- tetragonal CsO2 (space group I4/mmm): r2SCAN spin moment of O 0.32 μB
- ilmenite TiNiO₃: PBE+D3 (remark: D3 may have made this false; in its own antiferromagnetic order) net magnetic moment 0.00 μB/atom; vs observed: saturation moment per atom 0.446 μB (in a saturating field, 1.5 K, pulsed-field magnetisation)
- CoBr₂ (space group P-3m1): r²SCAN+rVV10 formation energy -0.63 eV/atom; vs observed: formation enthalpy -52.8 kcal/mol (298 K)
- LiOH (space group P4/nmm): r2SCAN lattice constant a 3.510 Å, lattice constant c 4.280 Å; vs observed: a = 3.546, c = 4.334 Å (red PbO type)
- Sn₃HgCs₂S₈ (space group P2₁2₁2₁): PBEsol volume 30.4 Å³/atom; vs observed: volume 30.25 Å³/atom (293 K, diffraction)
- AlNb₄C₃ (space group P6₃/mmc): optB86b-vdW isotropic shear modulus 150 GPa, isotropic Young's modulus 367 GPa, isotropic Poisson's ratio 0.225, elastic constant C11 432 GPa, elastic constant C12 128 GPa, elastic constant C13 135 GPa; vs observed: shear modulus 127 GPa (413 MAX phase), Young's modulus 306 GPa (413 MAX phase), Poisson's ratio 0.2 (413 MAX phase)
- monoclinic Ga₂Se₃, on the r2SCAN structure: CAM-B3LYP calculated least direct gap 4.61 eV; vs observed: band gap 2.28 eV (optical absorption edge)
- chalcopyrite AlCuSe₂, on the r2SCAN structure: PBE0 calculated band gap 2.93 eV; vs observed: band gap 2.65 eV (chalcopyrite, 110 K, direct)
- MnP-type NiSi (space group Pnma): r²SCAN0 bulk modulus 196 GPa; vs observed: bulk modulus 165 GPa (powder, 300 K, synchrotron X-ray diffraction in a diamond anvil cell)
- rock-salt RbBr (space group Fm-3m): optB86b-vdW lattice constant a 6.859 Å; vs observed: a = 6.85 Å (rock-salt, 298 K)
- rock-salt AgCl (space group Fm-3m): r2SCAN cohesive energy 2.73 eV per atom; vs observed: cohesive energy 127 kcal/mol, or 2.75 eV per atom (six-coordinate structure)
- Sn₂P₂Se₆ (space group P2₁/c), on the r2SCAN+rVV10 structure: G₀W₀@r²SCAN calculated least direct gap 2.12 eV; vs observed: band gap 1.73 eV (single crystal)
- Pd2MnSn (space group Fm-3m): PBE0 formation energy -0.74 eV/atom
- TaPt3 (space group P21/m): LAK volume 16.1 Å³/atom; vs observed: volume 15.35 Å³/atom (diffraction)
- CsCl-type AlCo: vdW-DF3-opt2 formation energy -0.62 eV/atom; vs observed: formation enthalpy -26.4 kcal/mol (298 K)
- SrSeO4 (space group P21/c): PBEsol volume 14.4 Å³/atom; vs observed: volume 14.52 Å³/atom (diffraction)
- palladosilicide (Pd₂Si): rev-vdW-DF2 volume 14.2 Å³/atom; vs observed: volume 13.94 Å³/atom (diffraction)
- EuKGeS₄ (space group P2₁): HSEsol (remark: the highest of several in any direction) LO phonon at Γ 450 cm⁻¹
- rock-salt BaS (space group Fm-3m): optB86b-vdW formation energy -2.25 eV/atom; vs observed: formation enthalpy -111.1 kcal/mol (alternative value)
- cubic W₂ZrO₈ (space group P2₁3): B3LYP isotropic shear modulus 33.9 GPa, isotropic Young's modulus 91.0 GPa, isotropic Poisson's ratio 0.341, elastic constant C11 150 GPa, elastic constant C12 67.9 GPa, elastic constant C13 67.9 GPa; vs observed: C11 128.4 GPa (alpha, cubic, 300 K, resonant ultrasound), C12 75.5 GPa (0 K, resonant ultrasound)
- ZnBaF₄ (space group Cmc2₁): r²SCAN0 isotropic shear modulus 29.2 GPa, isotropic Young's modulus 76.2 GPa, isotropic Poisson's ratio 0.303, elastic constant C11 145 GPa, elastic constant C12 45.1 GPa, elastic constant C13 70.5 GPa
- Zn4Si2O7(OH)2·H2O (space group Imm2): rVV10 volume 11.9 Å³/atom; vs observed: volume 11.46 Å³/atom (70 K, diffraction)
- chalcopyrite SnCdP₂: RPBE formation energy -0.13 eV/atom; vs observed: formation enthalpy -89.8 kJ/mol
- Os₂La (space group P6₃/mmc): PBE+D3 net magnetic moment 0.00 μB/atom
- SnMn₃ (space group P6₃/mmc): SCAN volume 15.9 Å³/atom; vs observed: volume 15.77 Å³/atom (diffraction)
- Co2MnGe (space group Fm-3m): OFR2 spin moment of Co 1.06 μB, spin moment of Mn 2.97 μB; vs observed: ordered moment 0.93 μB (for Co, XMCD), ordered moment 3.25 μB (for Mn, XMCD)
- m-ZrO₂: B3LYP calculated band gap 5.61 eV; vs observed: band gap 5.5 eV
- ThOTe (space group P4/nmm): LAK (remark: it relaxed far from the starting structure) volume 26.0 Å³/atom; vs observed: volume 21.27 Å³/atom (100 K, diffraction)
- BaZnOS (space group Cmcm): vdW-DF-cx calculated band gap 2.24 eV; vs observed: band gap 3.9 eV (powder, diffuse reflectance)
- YSAG (Al₃Sc₂Y₃O₁₂): HSE06+D3 calculated band gap 6.23 eV; vs observed: band gap 6.0 eV (garnet, 298 K)
- L12 SnPd₃ (space group Pm-3m): revPBE volume 16.8 Å³/atom; vs observed: volume 15.61 Å³/atom (diffraction)
- cubic AlAs: LAK TO phonon at Γ 362 cm⁻¹; vs observed: zone-centre TO phonon 363 cm⁻¹